{"formula": "ScF3", "sg": "Pm-3m, no. 221", "lab value": "bulk modulus = 61 GPa (290 K, neutron powder diffraction)", "xc": "HSE06 hybrid DFT", "bulk modulus [GPa]": 97}
{"formula": "orthorhombic YAlO3", "lab value": "bulk modulus = 200.4 GPa", "xc": "revPBE", "bulk modulus [GPa]": 181}
{"formula": "perovskite YTiO3", "lab value": "bulk modulus = 163 GPa (orthorhombic perovskite (GdFeO3 type), 295 K, synchrotron powder XRD in diamond-anvil cell)", "xc": "HSE06+D3", "bulk modulus [GPa]": 203}
{"formula": "ilmenite (FeTiO3)", "lab value": "bulk modulus = 177 GPa (ilmenite, K' fixed at 4, high-pressure X-ray diffraction)", "xc": "HSEsol", "bulk modulus [GPa]": 201}
{"formula": "cubic Lu2O3", "lab value": "bulk modulus = 139 GPa (293 K)", "xc": "PBE+D3", "bulk modulus [GPa]": 154}
{"formula": "AlSb", "lab value": "bulk modulus = 58.2 GPa (zincblende)", "xc": "vdW-DF3-opt2", "bulk modulus [GPa]": 52}
{"formula": "bixbyite In2O3", "sg": "Ia-3", "lab value": "bulk modulus = 184 GPa (powder, synchrotron XRD in diamond anvil cell at room temperature)", "xc": "PBE+D3", "bulk modulus [GPa]": 151}
{"formula": "Pd", "lab value": "bulk modulus = 184 GPa (fcc)", "xc": "DFT-LDA", "bulk modulus [GPa]": 228}
{"formula": "GdFeO3", "sg": "Pnma, no. 62", "lab value": "bulk modulus = 182 GPa (GdFeO3-type perovskite, isothermal, from high-pressure compression)", "xc": "HSEsol", "bulk modulus [GPa]": 205}
{"formula": "zinc-blende ZnS", "sg": "F-43m", "lab value": "bulk modulus = 76.9 GPa (sphalerite)", "xc": "r2SCANh", "bulk modulus [GPa]": 80}
{"formula": "hematite (Fe2O3)", "lab value": "bulk modulus = 228 GPa (hematite, diamond-anvil XRD)", "xc": "r2SCAN meta-GGA", "bulk modulus [GPa]": 211}
{"formula": "half-Heusler HfCoSb", "xc": "vdW-DF-cx", "bulk modulus [GPa]": 155}